First-principles data

Calculations on orthorhombic MgMnF4 (space group Cmmm) with HSE06 yield a largest spin moment on one atom of 4.649 μB.
Calculations on monoclinic Ba2H6CoO6 (space group P2_1/c) (+3.6% biaxial strain in the (010) plane, other dimensions held) with PBE yield a largest spin moment on one atom of 2.467 μB, an energy relative to the unstrained cell of 7.127 meV/atom and a mean in-plane stress, positive in tension of 2.495 GPa.
Calculations on barium monoferrite (BaFe2S4) (space group I4/m) (+2% uniaxial strain along [100]) with PBE+U yield a largest spin moment on one atom of 3.671 μB.
Calculations on monoclinic MnWO4 (space group P2/c) with r2SCAN yield a largest spin moment on one atom of 4.510 μB. In experiments on it, the ordered moment is 4.5 μB (wolframite, monoclinic P2/c, for Mn, 9 K, neutron diffraction).
With PBE+U, we obtain for TlCr3TaO9 (space group P-6c2) a largest spin moment on one atom of 2.070 μB.
With SCAN, we obtain for KTiOSe (space group Pmm2) a largest spin moment on one atom of 0.888 μB.
With r2SCAN, we obtain for monoclinic NiCr2P2O10 (space group P2_1/c) a largest spin moment on one atom of 2.280 μB.
Calculations on monoclinic FeCl2 (space group C2/m) with HSEsol (remark: not the ground state) yield a largest spin moment on one atom of 3.612 μB. When FeCl2 (hexagonal, R-3m) is measured, the ordered moment is 4.4 μB (for Fe, neutron diffraction).